| Compound | Symmetry | System | lab value | Functional | Remark | Result |
|---|---|---|---|---|---|---|
| lautite (CuAsS) | - | - | - | DFT (LDA) | - | average DOS within approximately ±0.4 eV of the Fermi level 0.111 states/eV per atom |
| L12 Pd$_3$Fe | No. 221 | - | saturation moment per atom = 0.975 μB (Cu3Au type (L1_2)) | DFT-PBE | - | total magnetic moment per atom 1.07 μB per atom |
| NiCo | No. 166 | - | - | DFT-PBEsol | - | atomic volume 10.3 Å3/atom |
| ZrCo$_2$Si$_2$ | No. 139 | (100)-oriented surface, 9.3 Å film | - | DFT-PBE | - | surface energy per unit area 2.71 J m-2 |
| Sb$_3$In$_2$ | No. 164 | (10$\bar{1}$1)-oriented surface, 10.7 Å film | - | AM05 | - | vacuum work function 4.25 eV |
| Y$_2$TeO$_6$ | No. 148 | (10$\bar{1}$1)-oriented surface, 9.8 Å film | - | DFT-PBEsol | - | surface energy per unit area 0.77 J m-2 |
| PtTiSi | No. 119 | under -0.8% of biaxial strain in the (001) plane (on the ordered crystal's own axes) | - | DFT-r2SCAN | - | calculated max. energy gap near E$_F$ 1.069 eV; calculated energy separation between the highest filled and lowest empty states 1.069 eV |
| ordered Ge$_{0.5}$Si$_{0.5}$O$_2$ | No. 14 | (010)-oriented surface, 8.7 Å film | - | DFT-PBEsol | - | average nearest-neighbour interatomic distance 1.774 Å; distance between the top and bottom atomic planes of the slab 8.405 Å; minimum atomic pair distance r$_{min}$ 1.712 Å |
| β1-ZnNi | No. 123 | - | volume = 12.19 Å³/atom (diffraction) | DFT-r2SCAN | - | atomic volume 11.6 Å3/atom |
| magnesium metagermanate | No. 12 | - | - | MACE-MPA-0+D3(BJ) (machine-learned potential) | - | lowest zone-centre optic mode frequency (negative when imaginary) 101.2 cm⁻¹ |
| AlGa$_5$N$_6$ | No. 156 | Ge$_{\mathrm{Ga}}$ defect (site 5 of 5), 1 in 20 | - | r2SCAN+rVV10 | - | calculated max. energy gap near E$_F$ 2.402 eV; calculated energy separation between the highest filled and lowest empty states 0.000 eV |
| MgLi$_5$ | No. 189 | (10$\bar{1}$0)-oriented surface, 4.6 Å film | - | MEAM (force field) | - | surface energy per unit area 0.38 J m-2 |
| AlIn$_2$P$_2$As | No. 8 | (010)-oriented surface, 10.3 Å film | - | DFT-PBEsol | - | surface energy per unit area 0.70 J m-2 |
| strontianite (SrCO3) | Pnma | (001) surface, 4.3 Å film | - | DFT-PBE | - | conduction band minimum below the vacuum level 1.32 eV |
| aluminum arsenide | - | (110) thin film, about 10 Å thick, with Sb for the outermost As | - | AM05 | - | VBM depth below vacuum 4.70 eV |
| Hf3Ge2 | P4/mbm | (100) surface, 7.1 Å film | - | MS2 | - | vacuum work function 3.94 eV |
| WTaS$_4$ | No. 187 | - | - | PBE+D3(BJ) | - | average DOS within approximately ±0.4 eV of the Fermi level 0.326 states/eV per atom; arithmetic mean of the Voigt and Reuss shear moduli 39.25 GPa; E$_{Hill}$ 97.48 GPa; C11 223.2 GPa; C12 61.02 GPa; C13 8.64 GPa |
| ordered PbSn$_{0.5}$Ge$_{0.5}$S$_2$ | No. 6 | 2D form, 1 layer | - | rev-vdW-DF2 | doubtful | VBM depth below vacuum 3.86 eV |
| Nb6AlSiC4 | P-6m2 | Cl substituting for C (site 2 of 2), 1 in 16 | - | DFT-PBEsol | - | cell length a 3.137 Å; c-axis lattice parameter 18.63 Å; average distance from the impurity site to the 6 nearest atoms 2.450 Å; change in cell volume per atom 2.020 % |
| ordered GaAs$_{0.8}$Sb$_{0.2}$ | No. 8 | - | - | DFT-PBE | - | calculated energy separation between the highest filled and lowest empty states 0.000 eV |
| PtNi | No. 166 | (10$\bar{1}$0)-oriented surface, 5.5 Å film | - | DFT-PBE | - | average nearest-neighbour interatomic distance 2.535 Å; distance between the top and bottom atomic planes of the slab 4.638 Å; minimum atomic pair distance r$_{min}$ 2.460 Å |
| Ru2Co3Si5 | P4/mmm | Ga substituting for Co (14-fold site), 1 in 12 | - | DFT-PBEsol | - | cell length a 2.896 Å; c-axis lattice parameter 13.62 Å; average distance from the impurity site to the 14 nearest atoms 2.656 Å; change in cell volume per atom 1.919 % |
| CrTe | Fm-3m | (001) surface, 11.4 Å film | - | DFT-PBE | - | total magnetic moment per atom 2.00 μB per atom |
| HfZrO4 | P-4m2 | neutral Hf-on-Zr antisite, 24-atom cell | - | DFT-r2SCAN | - | mean outward displacement of first-shell atoms from the defect site -0.023 Å; maximum change in position of a host atom 0.024 Å |